Computed values

HSEsol predicts that tetragonal LaC2 in I4/mmm has a lattice constant a of 3.903 Å and a lattice constant c of 6.520 Å. As measured, it has a = 3.94, c = 6.572 Å (body-centred tetragonal).
LDA gives iron monoaluminide in Pm$\bar{3}$m, No. 221 a lattice constant a of 2.816 Å. In the lab, it shows a = 2.913 Å (body-centred cubic).
PBEsol predicts that Cu2ZnSiS4 in Pmn21 has a lattice constant a of 7.282 Å and a lattice constant c of 6.076 Å. As measured, it has a = 7.437, b = 6.4, c = 6.139 Å (single crystal, 296 K, single-crystal X-ray diffraction, on the paper's own axes).
vdW-DF2 predicts that holmium phosphate in I4$_{1}$/amd, No. 141 has a lattice constant a of 6.996 Å and a lattice constant c of 6.154 Å. Measurements on HoPO4 (I41/amd) find a = 6.882, c = 6.025 Å (tetragonal).
HSE06+D3 predicts that lithium azide in C2/m, No. 12 has a lattice constant a of 5.496 Å, a lattice constant b of 3.280 Å, a lattice constant c of 4.841 Å and a cell angle β of 105.47 degrees. In the lab, it shows a = 5.627, b = 3.319, c = 4.979 Å (on the paper's own axes).
r2SCAN gives lithium tetraborate in I4$_{1}$cd, No. 110 a lattice constant a of 9.443 Å and a lattice constant c of 10.471 Å. In experiments on it, a = 9.477 Å.
r2SCANh predicts that L12 Rh$_{3}$Ti has a lattice constant a of 3.807 Å. In experiments on it, a = 3.823 Å (AuCu3 type, alloys with 73 to 80 at.% Rh).
HSE06+D3 gives NiYGe$_{3}$ in Cmmm, No. 65 a lattice constant a of 3.989 Å, a lattice constant b of 21.278 Å and a lattice constant c of 3.996 Å. Measurements on it find a = 4.06, b = 21.529, c = 4.063 Å (SmNiGe3-type orthorhombic, powder XRD, on the paper's own axes).
vdW-DF2 predicts that orthorhombic calcium stannate has a lattice constant a of 5.834 Å, a lattice constant b of 8.112 Å and a lattice constant c of 5.648 Å. Experimentally, it has a = 3.93 Å (perovskite, cubic or pseudocubic cell, on the paper's own axes).
PBE predicts that beta-dimolybdenum nitride has a lattice constant a of 4.252 Å and a lattice constant c of 8.037 Å. In the lab, it shows a = 4.2, c = 8 Å (diffraction).
vdW-DF3-opt2 predicts that orthorhombic perovskite barium zirconium sulfide has a lattice constant a of 7.097 Å, a lattice constant b of 9.972 Å and a lattice constant c of 6.967 Å. Measurements on BaZrS3 (Pnma) find a = 7.06, b = 9.981, c = 7.025 Å (on the paper's own axes).
BLYP predicts that shandite Sn$_{2}$Co$_{3}$S$_{2}$ has a lattice constant a of 5.559 Å and a lattice constant c of 13.415 Å. As measured, it has a = 5.364, c = 13.166 Å (298 K, neutron powder diffraction).
BLYP predicts that Li2EuGeS4 in I-42m has a lattice constant a of 6.593 Å and a lattice constant c of 8.147 Å. Measurements on it find a = 6.545, c = 7.696 Å (tetragonal, 173 K).
HSE06 predicts that K3Ta2AsS11 in Cc has a lattice constant a of 14.462 Å, a lattice constant b of 12.919 Å, a lattice constant c of 9.715 Å and a cell angle β of 99.07 degrees.
OFR2 gives AgTlTe$_{2}$ in I$\bar{4}$m2, No. 119 a lattice constant a of 3.516 Å and a lattice constant c of 18.529 Å. Measurements on it find a = 3.92, c = 15.22 Å (298 K).
vdW-DF2 gives A15 AuNb$_{3}$ a lattice constant a of 5.360 Å. When it is measured, a = 5.198 Å (diffraction).
PBE0 gives CdEuGeSe$_{4}$ in Ama2, No. 40 a lattice constant a of 10.886 Å, a lattice constant b of 10.771 Å and a lattice constant c of 6.705 Å. Measurements on it find a = 10.752, b = 10.627, c = 6.674 Å (293 K, X-ray diffraction, on the paper's own axes).
revPBE gives danburite (CaSi$_{2}$B$_{2}$O$_{8}$) a lattice constant a of 8.230 Å, a lattice constant b of 7.862 Å and a lattice constant c of 8.923 Å. When CaSi2B2O8 (Pnma) is measured, a = 8.038, b = 8.752, c = 7.73 Å (danburite (orthorhombic Pnam), 300 K, Pnam setting, X-ray diffraction, on the paper's own axes).
r2SCAN gives rock-salt yttrium antimonide in Fm$\bar{3}$m, No. 225 a lattice constant a of 6.210 Å. When it is measured, a = 6.165 Å (NaCl type).
revPBE gives orthorhombic palladium diselenide in Pbca, No. 61 (remark: it relaxed far from the starting structure) a lattice constant a of 5.791 Å, a lattice constant b of 5.956 Å and a lattice constant c of 13.981 Å. When it is measured, a = 5.72, b = 5.8, c = 7.67 Å (diffraction, on the paper's own axes).
r2SCANh gives BiBa$_{6}$B$_{3}$S$_{12}$ in P2$_{1}$/c, No. 14 a lattice constant a of 12.987 Å, a lattice constant b of 21.218 Å, a lattice constant c of 8.481 Å and a cell angle β of 101.85 degrees.
PBEsol predicts that orthorhombic perovskite neodymium scandate has a lattice constant a of 5.771 Å, a lattice constant b of 7.973 Å and a lattice constant c of 5.545 Å. When it is measured, a = 5.776, b = 8.003, c = 5.576 Å (orthorhombic perovskite, Pnma setting, powder X-ray diffraction, on the paper's own axes).
r2SCAN+U+rVV10 gives haydeeite (Cu$_{3}$MgO$_{6}$H$_{6}$Cl$_{2}$) a lattice constant a of 6.210 Å and a lattice constant c of 5.693 Å. Measurements on it find a = 6.273, c = 5.747 Å (293 K, diffraction).
PBE predicts that marcasite-type ruthenium diantimonide has a lattice constant a of 6.026 Å, a lattice constant b of 6.749 Å and a lattice constant c of 3.226 Å. In the lab, it shows a = 5.951, b = 6.674, c = 3.179 Å (X-ray diffraction, on the paper's own axes).
optB88-vdW predicts that beryllium hexaaluminate in P2$_{1}$/c, No. 14 has a lattice constant a of 8.985 Å, a lattice constant b of 13.922 Å, a lattice constant c of 9.620 Å and a cell angle β of 90.02 degrees.
LDA predicts that InBa$_{3}$S$_{4}$Cl in I4/mcm, No. 140 has a lattice constant a of 8.142 Å and a lattice constant c of 14.189 Å. As measured, InBa3S4Cl (I4/mcm) has a = 8.361, c = 14.381 Å (296 K, diffraction).
revPBE+D3 predicts that cesium chromate in Pnma, No. 62 has a lattice constant a of 8.580 Å, a lattice constant b of 6.423 Å and a lattice constant c of 11.444 Å. When it is measured, a = 8.363, b = 6.226, c = 11.135 Å (diffraction, on the paper's own axes).
revPBE predicts that BaNd2CuO5 in P4/mbm has a lattice constant a of 6.813 Å and a lattice constant c of 5.920 Å. When BaNd2CuO5 (P4/mbm) is measured, a = 6.703, c = 5.819 Å (diffraction).
BLYP gives strontium peroxide in I4/mmm, No. 139 a lattice constant a of 3.602 Å and a lattice constant c of 6.939 Å. As measured, it has a = 5.03 Å (CaC2 type, larger face-centred tetragonal cell).
LDA predicts that zircon-type yttrium arsenate in I4$_{1}$/amd, No. 141 has a lattice constant a of 6.977 Å and a lattice constant c of 6.230 Å. Measurements on YAsO4 (I41/amd) find a = 7.039, c = 6.272 Å (chernovite, single crystal).
r2SCAN+D4 gives GaTi$_{2}$N MAX phase a lattice constant a of 2.990 Å and a lattice constant c of 13.211 Å. In experiments on GaTi2N (P63/mmc), a = 3 Å.
vdW-DF2 predicts that Hg$_{6}$Cs$_{2}$S$_{7}$ in P4$_{2}$nm, No. 102 has a lattice constant a of 14.735 Å and a lattice constant c of 4.368 Å. Experiment gives it a = 14.063, c = 4.189 Å (tetragonal, 215 K).